Simulation summary

When Na3MnH6 [R-3] (-2.4% biaxial strain in the (11-20) plane) is calculated with LDA, the largest local magnetic moment (spin contribution) is 2.338 Bohr magnetons.
When Bi₂AuRuO₆ [R3] is calculated with HSEsol, the largest local magnetic moment (spin contribution) is 1.656 Bohr magnetons.
When rhombohedral LaFeO3 [R-3c] (-2% uniaxial strain along [0001]) is calculated with HSE12, the largest local magnetic moment (spin contribution) is 4.232 Bohr magnetons. In the lab, unstrained LaFeO3 (orthorhombic perovskite, Pnma) shows an ordered moment of 4.4 μB (for Fe, neutron diffraction).
When ZnMnF6 [R-3] (on the lattice of ZnIrF6) is calculated with HSE06, the largest local magnetic moment (spin contribution) is 2.661 Bohr magnetons.
We ran PBEsol+SOC on chromium silicon telluride (CrSiTe₃) [R-3] and found that its largest local magnetic moment (spin contribution) is 3.069 Bohr magnetons and its maximum magnitude of the site-projected orbital moment is 0.007 Bohr magnetons. In experiments on it, the ordered moment is 2.8 μB (rhombohedral van der Waals layered, single crystal, for Cr, 2 K, isothermal magnetization).
We ran PBEsol+U on V₂Ni₂ZnO₈ [Cmce] and found that its largest local magnetic moment (spin contribution) is 1.788 Bohr magnetons.
We ran LDA on α-oxygen [C2/m] and found that its largest local magnetic moment (spin contribution) is 0.805 Bohr magnetons.
When cuprous fluoride (CuF) [I4/mmm] is calculated with HSE06, the largest local magnetic moment (spin contribution) is 0.000 Bohr magnetons.
When RuLaBa₂O₆ [P-1] (+1% equibiaxial strain in (100)) is calculated with r2SCAN (remark: not the ground state), the largest local magnetic moment (spin contribution) is 1.825 Bohr magnetons, the strain energy per atom is 1.701 meV per atom and the avg. in-plane stress (+ = tension) is 1.740 GPa. When unstrained RuLaBa2O6 (P-1) is measured, the ordered moment is 1.96 μB (powder, for Ru, neutron diffraction).
When ScVF6 [Fm-3m] is calculated with r²SCAN+SOC, the largest local magnetic moment (spin contribution) is 1.870 Bohr magnetons and the maximum magnitude of the site-projected orbital moment is 0.111 Bohr magnetons.
We ran SCAN0 on RuLaSrBaO₆ [R3] (under uniaxial strain of +3% in the [11-20] direction, other dimensions fixed) (remark: not the ground state) and found that its largest local magnetic moment (spin contribution) is 2.252 Bohr magnetons.
When AlFeLa₂O₆ [I4/m] ((001) in-plane biaxial strain of +3%, no out-of-plane cell relaxation) is calculated with optB86b-vdW+SOC (remark: not the ground state), the largest local magnetic moment (spin contribution) is 3.952 Bohr magnetons and the maximum magnitude of the site-projected orbital moment is 0.022 Bohr magnetons.